Simulation summary

PBE gives orthorhombic Al1 In3 P4 (space group No. 38) (+2% uniaxial strain along [010]) a m_e* of 0.08 m₀.
rev-vdW-DF2 predicts that NiAs-type MoN has a mean atomic volume of 10.0 Å^3/atom. As measured, MoN (P63mc) has a volume of 10.01 Å³/atom (diffraction).
LDA predicts that tetragonal Ga2 Ti1 Zn1 (space group No. 123) (+0.5% uniaxial strain along [001]) has a density of states N(E) averaged over approximately E_F ± 0.2 eV of 0.308 states/eV per atom and a mean Fermi velocity ⟨v_F⟩ of 6.312 10⁵ m/s.
MACE-MPA-0 (machine-learned potential) gives trigonal As3 B1 Ga2 (space group No. 156) (-1% biaxial strain in the (0001) plane) (remark: without LO-TO splitting) a highest Γ-point phonon frequency of 416 cm^-1.